Simulation summary

compound; symmetry; case; lab value; functional; remark; result
3R-WS2; R3m; +1.2% uniaxial strain along [1-100]; unstrained WS2 (R3m): volume 17.74 Å³/atom (diffraction); GFN1-xTB (tight binding); doubtful: it relaxed to a cell whose proportions differ from the given one's by over 8%; volume per atom 17 Å^3/atom
CsSbCl6; R-3, No. 148; +2.4% biaxial strain in the (0001) plane, other dimensions held; -; HSE; -; computed Eg^dir 3.394 eV
mercury zinc sulfide (Hg4ZnS5); I-4m2, No. 119; -0.5% uniaxial strain along [100]; -; HSE; -; "computed Eg^dir 0.744 eV; total energy per atom referenced to zero strain 0.109 meV per atom; uniaxial stress (tension positive) -0.282 GPa"
scandium selenide (ScSe); P63/mmc, No. 194; -; -; WC; -; DOS near EF (about ±0.4 eV) 0.717 states/eV per atom
MnP-type WP; -; +4.5% biaxial strain in the (001) plane, other dimensions held; -; PET-OMAD-S (machine-learned potential); -; lowest zone-centre optic mode frequency (negative when imaginary) 106.5 1/cm
geikielite (MgTiO3); R-3; +1% biaxial strain in the (11-20) plane; unstrained MgTiO3 (R-3): band gap 3.7 eV (298 K); PBEsol+DMFT; -; computed VBM–CBM gap 4.8 eV
Ag2Ga2SeSTe2; C2, No. 5; -0.5% biaxial strain in the (001) plane; -; GGA-PBEsol; -; volume per atom 26 Å^3/atom
sodium hafnium fluoride (Na2HfF6); P-62m, No. 189; -; -; r²SCAN; -; "lowest zone-centre optic mode frequency (negative when imaginary) 64.16 1/cm; average high-frequency dielectric constant 2.280; static refractive index n(0) averaged over directions 1.510; birefringence n∥ − n⊥ relative to the optic axis 0.045"
lanthanum sodium sulfide (LaNaS2); R3m, No. 160; -; -; r2SCAN+rVV10; -; computed Eg^dir 3.129 eV
BiTeS2; C2, No. 5; -; -; r2SCAN+D3(BJ); without LO-TO splitting; top zone-centre optical mode 314 1/cm
yttrium scandium indium nitride (YScIn2N4); P4mm, No. 99; -1% biaxial strain in the (001) plane; -; HSE; -; computed VBM–CBM gap 1.7 eV
tantalum arsenide (Ta3As5); Cmcm, No. 63; -; -; MS-B86bl; -; DOS near EF (about ±0.4 eV) 0.465 states/eV per atom
Ba3Sc2Cu2O5S2; I4/mmm, No. 139; -2.25% uniaxial strain along [001]; -; r2SCAN+D3(BJ)-ATM; -; volume per atom 16 Å^3/atom
In3Al2P3As2; Imm2; -1% biaxial strain in the (001) plane; -; HSE; without LO-TO splitting; top zone-centre optical mode 428 1/cm
KAgTiF6; P312; -; -; DFT-LDA; -; heat of formation -2.9 eV per atom
Hf-Sn compound Hf2Sn; I4/mcm, No. 140; -; -; r²SCAN; -; "DOS near EF (about ±0.2 eV) 0.369 states/eV per atom; Drude plasma energy ħω_p averaged over directions 3.611 eV; ħω_p,ab 2.723 eV; unscreened plasma frequency along c 4.928 eV; ρ0λ averaged over transport directions 21.54 10⁻¹⁶ Ω m²; ab-plane ρ × λ 35.14 10⁻¹⁶ Ω m²"